Simulation summary

crystal; space group; system; theory; remark; result; experiment
InAlO3; P63/mmc; at 9 GPa; GGA-PBE; -; "lowest q = 0 optical phonon frequency ν_opt (minus sign if imaginary) 92.99 cm-1; mean high-frequency relative permittivity 3.854; directionally averaged long-wavelength refractive index 1.963; refractive index difference n_e − n_o -0.051"; -
Ti3SnO4; Imm2; -; GGA-PBEsol; -; mean atomic volume 11 Å^3/atom; -
Hf3S4Se2; -; free-standing 2D crystal, biaxially strained in plane by +0.75%; GGA-PBE; -; "harmonic average of the effective mass of holes over crystal directions 0.226 m0; ΔE vs. the undeformed cell 0.810 meV per atom; mean in-plane stress (σ_xx + σ_yy)/2 (negative in compression) 0.664 N/m"; -
beta-Si3N4; P63/m; -1.6% biaxial strain in the (0001) plane; GGA-PBEsol; -; "ΔE vs. the undeformed cell 9.542 meV per atom; mean in-plane normal stress in the tension-positive convention -9.060 GPa"; -
NiCoRuSi6; I4mm, No. 107; -; r2SCAN meta-GGA; -; formation enthalpy -0.4 eV per atom; -
Cd3SnSe2Te2; P4mm, No. 99; (001) biaxial strain, ε = +3%; DFT-LDA; -; "density of states within about 0.2 eV of the Fermi energy 0.256 states/eV per atom; ΔE vs. the undeformed cell 16.62 meV per atom; mean in-plane normal stress in the tension-positive convention 3.410 GPa"; -
InGa3N3As; P3m1; -; GGA-PBEsol; -; formation enthalpy -0.2 eV per atom; -
Co4WNb; F-43m, No. 216; -; GGA-PBEsol; -; mean atomic volume 12 Å^3/atom; -
Hf2Ge3O10; C2/m, No. 12; -; LAK; doubtful; harmonic average of the effective mass of holes over crystal directions 1.105 m0; -
GaScBa2O4F2; I4/mmm, No. 139; -; r2SCAN meta-GGA; -; calculated band-gap energy 4.1 eV; -
SnZnCu2Se4; I-42m, No. 121; (001) biaxial strain, ε = -1.6%; PET-MAD-S 1.6 (machine-learned potential); -; mean atomic volume 23 Å^3/atom; unstrained SnZnCu2Se4 (I-42m): volume = 22.93 Å³/atom (diffraction)
Cu9NiPt2; P4/mmm, No. 123; (110) biaxial strain, ε = -2%; DFT-LDA; -; "ΔE vs. the undeformed cell 8.909 meV per atom; mean in-plane normal stress in the tension-positive convention -6.328 GPa"; -
Ag2Cs2Br5I; Fmm2, No. 42; -; GGA-PBE; doubtful; calculated band-gap energy 0.0 eV; -
CaTiO2Se; Pmm2; -; r2SCAN meta-GGA; without LO-TO splitting; ω_max(Γ) 698 cm-1; -
HfAl2SrO6; R32, No. 155; -; HSE06 hybrid DFT; -; calculated minimum direct band gap 5.277 eV; -
Al2GaAs3; Imm2, No. 44; ε_[100] = -3.6%, uniaxial; mBJ; -; harmonic average of the effective mass of holes over crystal directions 0.266 m0; -
Al; -; initial space group I4/mmm; EAM (force field); -; K_0 78 GPa; bulk modulus = 75.5 GPa (293 K)
GeSb2SeTe3; -; sheet, -2.4% biaxial strain in its plane; PW91; -; m_e* 0.24 m0; -
Co3Li4Si; R32, No. 155; -; GGA-PBE; -; maximum site-projected spin moment 1.180 μ_B; -
Ag6BSi2; P-62m; -; SevenNet-0 (machine-learned potential); -; "c44 7.95 GPa; VRH Poisson's ratio 0.462"; -
monoclinic InGaO3; C2/m; -; GGA-PBEsol; -; mean atomic volume 12 Å^3/atom; InGaO3 (P63/mmc): volume = 11.42 Å³/atom (diffraction)
Ge3Si3N8; P-6, No. 174; biaxially strained by +2% in the (0001) plane, cell otherwise fixed; HSE06@PBE; -; calculated band-gap energy 3.9 eV; -
BaSrZr2O6; Fm-3m; -; DFT-LDA; -; mean atomic volume 14 Å^3/atom; -
Zr2SeTe3; P3m1, No. 156; -; PBE+D3(BJ); -; calculated band-gap energy 0.0 eV; -
GaPb2SbO6; P4/mmm, No. 123; -; PET-OMat-S (machine-learned potential); -; mean atomic volume 13 Å^3/atom; -
NbSeTe; P-6m2; +0.75% shear strain between [11-20] and [0001]; PBE+D3(BJ); -; "average distance from each atom to its closest neighbor 2.693 angstrom; minimum first-shell coordination distance d_min of Nb 2.607 angstrom; longest Nb–neighbour distance in the first coordination sphere 2.781 angstrom"; -
BaGe; Cmcm, No. 63; uniaxial [100] strain of +2%, laterally clamped; PBE+D3(BJ); -; "density of states within about 0.2 eV of the Fermi energy 0.323 states/eV per atom; avg. Fermi velocity v_F 3.882 10⁵ m/s"; -
WHfO4; P4/mmm, No. 123; -; MACE-MPA-0 (machine-learned potential); -; mean atomic volume 11 Å^3/atom; -
NaP2BiSe6; P21, No. 4; (001) biaxial strain, ε = +0.5%; MACE-MPA-0 (machine-learned potential); -; "ΔE vs. the undeformed cell 0.096 meV per atom; mean in-plane normal stress in the tension-positive convention 0.111 GPa"; -
cubic TiSrO3; -; -; GW (G₀W₀@PBE); -; calculated minimum direct band gap 3.834 eV; smallest direct gap = 3.85 eV (spectroscopic ellipsometry at room temperature)
GaRhTi2; Pmmm, No. 47; -; DFT-LDA; -; calculated band-gap energy 0.0 eV; -
Zn4SSe2Te; Pm; -; GGA-PBEsol; -; "harmonic average of the effective mass of holes over crystal directions 0.266 m0; VRH shear modulus G 27.81 GPa; Hill-averaged Young's modulus 72.72 GPa"; -